Simulation summary

Q: What does r2SCAN+rVV10 give for BiHg3I3 (space group Pm, no. 6) (-4.5% strain applied along the [010] axis)?
A: The cell volume per atom is 38.8 Å³ per atom.

Task: estimate the r2SCAN+D4 result for C4H8N2O2Te (space group P-1, no. 2).
Answer: cell volume per atom 10.3 Å³ per atom

Q: What does PBEsol give for ordered Sc0.75In0.25N (space group C2/c, no. 15) (+1.5% (001) biaxial strain)?
A: The cell volume per atom is 11.8 Å³ per atom.

Task: estimate the r2SCAN result for W5Ge3 (space group I4/mcm, no. 140) (-2% (001) biaxial strain).
Answer: cell volume per atom 14.9 Å³ per atom

Q: What does EAM (force field) give for Mo2Co3Al (space group P63/mmc)?
A: The cell volume per atom is 13.9 Å³ per atom.

In the lab, unstrained Pt (Fm-3m) shows a volume of 15.08 Å³/atom (diffraction).
Task: estimate the r2SCAN result for Pt (space group R-3m, no. 166) (+1% (0001) biaxial strain).
Answer: cell volume per atom 15.5 Å³ per atom

Task: estimate the PBEsol result for GeSi2C2Sn (space group I-4m2, no. 119).
Answer: cell volume per atom 15.3 Å³ per atom

Q: What does HSE06+D3(BJ) give for 1T-SiTe2 (space group P-3m1, no. 164) (-1.2% strain applied along the [1-100] axis)?
A: The cell volume per atom is 25.2 Å³ per atom.

Task: estimate the PBEsol result for Ru4W (space group I4/m, no. 87).
Answer: cell volume per atom 13.8 Å³ per atom

Task: estimate the LDA result for ZnCa3O (space group Pm-3m, no. 221) (-2% (110) biaxial strain).
Answer: cell volume per atom 20.1 Å³ per atom

Q: What does r2SCAN give for Ga2Mo3 (space group P4/mbm, no. 127)?
A: The cell volume per atom is 15.1 Å³ per atom.

Q: What does PBEsol give for AlFe3 (space group I4/mmm, no. 139) (-3% (001) biaxial strain)?
A: The cell volume per atom is 11.4 Å³ per atom.

Task: estimate the PBEsol result for Zn4RuLu (space group F-43m, no. 216).
Answer: cell volume per atom 14.7 Å³ per atom

Q: What does r2SCAN+D3(BJ) give for beta-O (space group R-3m, no. 166) (remark: doubtful)?
A: The cell volume per atom is 16.3 Å³ per atom.

Q: What does r2SCAN give for Cu4Ni2SiGeO10 (space group Cm) (+1.5% uniaxial strain along [001])?
A: The cell volume per atom is 11.5 Å³ per atom.

Task: estimate the PET-OMat-S (machine-learned potential) result for Mo2Ta (space group Fd-3m, no. 227).
Answer: cell volume per atom 17.2 Å³ per atom

Task: estimate the r2SCAN result for Hf2B3 (space group Cmcm, no. 63).
Answer: cell volume per atom 11.0 Å³ per atom

Q: What does SevenNet-0 (machine-learned potential) give for Fe2RuSr3O9 (space group P4/mmm, no. 123)?
A: The cell volume per atom is 12.3 Å³ per atom.

Q: What does r2SCAN give for Sn5HfN8 (space group R-3m, no. 166)?
A: The cell volume per atom is 13.2 Å³ per atom.

Q: What does r2SCAN give for Mg2Ge2S3Se (space group R-3m, no. 166)?
A: The cell volume per atom is 19.4 Å³ per atom.

Q: What does PET-MAD-S 1.6 (machine-learned potential) give for ScSiGe (space group Cmcm, no. 63)?
A: The cell volume per atom is 17.6 Å³ per atom.

When TiGe2 (Fddd) is measured, the volume is 15.97 Å³/atom (diffraction).
Q: What does WC give for TiGe2 (space group I4/mmm, no. 139)?
A: The cell volume per atom is 15.8 Å³ per atom.

Q: What does HSE06 give for NbW4Cr5 (space group P4/mmm)?
A: The cell volume per atom is 13.7 Å³ per atom.

Q: What does HSEsol give for Al2Ni5Cu (space group I4/mmm, no. 139)?
A: The cell volume per atom is 10.8 Å³ per atom.

Experiment gives UAsTe (P4/nmm) a volume of 25.36 Å³/atom (diffraction).
Task: estimate the MACE-MPA-0 (machine-learned potential) result for UAsTe (space group P4/nmm, no. 129).
Answer: cell volume per atom 25.0 Å³ per atom

Q: What does LDA give for Sn4S2Se5Te (space group P3m1)?
A: The cell volume per atom is 24.2 Å³ per atom.

Task: estimate the r2SCAN result for SnMgO3 (space group P4/mbm, no. 127).
Answer: cell volume per atom 11.8 Å³ per atom

Task: estimate the PET-OMat-S (machine-learned potential) result for Zn6Ir3Ta2Hf (space group Cmm2, no. 35).
Answer: cell volume per atom 15.7 Å³ per atom

Q: What does OFR2 give for AuPd3 (space group Cmmm) (at 4.5 GPa)?
A: The cell volume per atom is 14.9 Å³ per atom.

As measured, unstrained VTaO5 (Pnma) has a volume of 16.19 Å³/atom (diffraction).
Q: What does PBEsol give for VTaO5 (space group Pmc21, no. 26) (+4.5% (001) biaxial strain)?
A: The cell volume per atom is 16.3 Å³ per atom.

Task: estimate the EAM (force field) result for TaTi5Fe2 (space group P-4m2).
Answer: cell volume per atom 16.3 Å³ per atom

Task: estimate the SCAN+rVV10 result for AuCoTaMg (space group P4mm, no. 99).
Answer: cell volume per atom 15.2 Å³ per atom